First-principles data

We ran DFT-PBEsol on La_Eu (site 3 of 3) in Eu2O3 (dieuropium trioxide) [C2/m] (1 in 12) and found that its N(E) within ~0.4 eV of E_F is 1.849 states/eV per atom, its spin polarization ratio near the Fermi energy is 100 %, its net spin magnetic moment per cell is 66 μB and its maximum site-projected spin moment is 6.092 μB.
We ran DFT-HSE06 on half-Heusler TiPtGe [F-43m] and found that its cell parameter a is 5.930 Å, its D_calc is 10.05 g cm⁻³, its mean nearest-neighbour (NN) spacing is 2.568 Å and its mean nearest-neighbour (NN) distance of platinum for a coordination number of 8 is 2.568 Å. Experimentally, TiPtGe (F-43m) has a = 5.935 Å (powder, diffraction).
We ran AM05 on LaPdCuGa [R3m] (remark: doubtful: it includes the strain energy of another functional's geometry) and found that its formation energy from the elements is -0.53 eV per atom.
We ran DFT-r2SCAN on neutral V_Ta (site 3 of 3) in HfN6Ta3 [P2_1/m] (40-atom cell) and found that its N(E) within ~0.4 eV of E_F is 0.121 states/eV per atom.
We ran DFT-HSE06 on C6In3Tl5 [Pm] and found that its N(E) within ~0.4 eV of E_F is 0.098 states/eV per atom.
When neutral Cu_Zn in CuLa4Zn [P4/mmm] (24-atom cell, from the pure elements) is calculated with r²SCAN+SOC (remark: doubtful: it includes the strain energy of another functional's geometry), the E_f is 0.47 eV.
We ran DFT-r2SCAN on C_O (site 3 of 3) in thortveitite-type indium pyrosilicate (1 in 28) and found that its computed widest gap in the density of states around E_F is 1.566 eV and its computed energy separation between the highest filled and lowest empty states is 1.566 eV.
We ran rVV10 on Pd2S3 [Pmmn] (remark: doubtful: the gap is so narrow that the bands may be crossed or inverted) and found that its computed E_g (direct) is 0.429 eV.
We ran DFT-HSE06 on neutral V_N in Ga2NTi6 [P4/mmm] (36-atom cell, from the pure elements) (remark: doubtful: it includes the strain energy of another functional's geometry) and found that its E_f is 3.87 eV.
When a 2D sheet of F6FeY [C2/m] (1 layer) is calculated with r²SCAN+rVV10, the EA is 5.97 eV.
When neutral H_i in BaGa6Ni4 [P-6m2] (33-atom cell) is calculated with AM05, the N(E) within ~0.4 eV of E_F is 0.413 states/eV per atom.
When a 2D sheet of Bi2PoSe2 [R3m] (1 layer) is calculated with rVV10, the electron effective mass m* is 0.06 m_e.
When Co3NiRu2 [P3m1] is calculated with DFT-r2SCAN (remark: doubtful: it includes the strain energy of another functional's geometry), the formation energy from the elements is 0.12 eV per atom.
When Ba5Ga2Sb [Fmmm] is calculated with DFT-HSE06, the N(E) within ~0.4 eV of E_F is 0.744 states/eV per atom.
When BaGa2Ge2 [P-3m1] is calculated with BLYP, the computed energy band gap is 0.00 eV.
When a neutral La vacancy (12-fold site) in La2Ni3Ga2 [P21/m] (28-atom cell) is calculated with AM05, the N(E) within ~0.4 eV of E_F is 0.662 states/eV per atom.